MACE-MPA-0 (machine-learned potential) predicts that monoclinic BaSrCa2Ag2 intermetallic (#12) (2 + 2 superlattice) has a formation energy of -0.17 eV per atom.

LDA predicts that monoclinic Fe3Ni intermetallic (#12) (remark: doubtful: it includes the strain energy of another functional's geometry) has a formation energy of 0.08 eV per atom.

revTPSS predicts that monoclinic Cu2C2N2SeS (#7) (2 + 2 superlattice) (remark: doubtful: it includes the strain energy of another functional's geometry) has a formation energy of 0.29 eV per atom.

LAK predicts that trigonal Ir2In3 intermetallic (#164) (remark: doubtful: it includes the strain energy of another functional's geometry) has a formation energy of -0.25 eV per atom.

SevenNet-0 (machine-learned potential) predicts that orthorhombic Sc3GeS2 (#71) has a formation energy of -1.57 eV per atom.

PET-OMAD-S (machine-learned potential) gives cubic hafnium carbide Hf4C (#221) a formation energy of -0.33 eV per atom.

r2SCAN predicts that orthorhombic Nb2Fe3Pt3 intermetallic (#47) (remark: doubtful: it includes the strain energy of another functional's geometry) has a formation energy of -0.33 eV per atom.

HSE06 predicts that hexagonal NbNi3 intermetallic (#194) (remark: doubtful: it includes the strain energy of another functional's geometry) has a formation energy of -0.22 eV per atom. Experiment gives NbNi3 (Pmmn) a formation enthalpy of -127.2 kJ/mol (powder, calorimetry).